1. Ba2ErBiO6 (barium erbium bismuth oxide) in Fm-3m, No. 225: LDA+U magnetic moment 0.30 μB per atom
2. V-Co-Al compound VCo3Al2 in P4/mmm, No. 123, on the lattice of ZrCo3Al2: r2SCAN magnetic moment 0.42 μB per atom
3. Sr2AlFeO6 (strontium aluminum iron oxide) in Fm-3m, No. 225: LDA (remark: not the ground state) magnetic moment 0.30 μB per atom
4. KFeF6 (potassium iron fluoride) in R-3m, No. 166: r2SCAN magnetic moment 0.38 μB per atom
5. HfNbVN3 (hafnium niobium vanadium nitride) in P312, No. 149: r2SCAN magnetic moment 0.17 μB per atom
6. Sc-Fe compound ScFe in Pm-3m, No. 221: r²SCAN+rVV10 magnetic moment 0.76 μB per atom
7. Nb-Ag-Co compound NbAgCo4 in F-43m, No. 216: WC (remark: doubtful) magnetic moment 0.47 μB per atom
8. MnIr3 in P4/mmm: LDA (remark: not the ground state) magnetic moment 0.00 μB per atom
9. F2NiO2Sr2 in I4/mmm, No. 139: BLYP magnetic moment 0.10 μB per atom
10. Mn-Ga compound MnGa4 in Im-3m, No. 229, +2% biaxial strain in the (001) plane: HISS magnetic moment 0.00 μB per atom
11. ilmenite NiO3Ti, -1.5% uniaxial strain along [0001]: SCAN+rVV10 (remark: not the ground state) magnetic moment 0.40 μB per atom; vs lab value: unstrained NiO3Ti (R-3): saturation moment per atom 0.446 μB (in a saturating field, 1.5 K, pulsed-field magnetisation)
12. Co-Pt compound CoPt2 in Immm, No. 71: PBEsol magnetic moment 0.86 μB per atom
13. NiGeO3 in R3c: PBEsol (remark: not the ground state) magnetic moment 0.40 μB per atom
14. Rh-Co-Ni compound Rh2Co3Ni in C2/m, No. 12, +2% uniaxial strain along [001]: TM magnetic moment 1.26 μB per atom
15. Br6HOs in C2/m, No. 12: TPSSh magnetic moment 0.00 μB per atom
16. Co-Ni-Ga compound CoNiGa2 in P4/mmm, No. 123: r2SCAN magnetic moment 0.28 μB per atom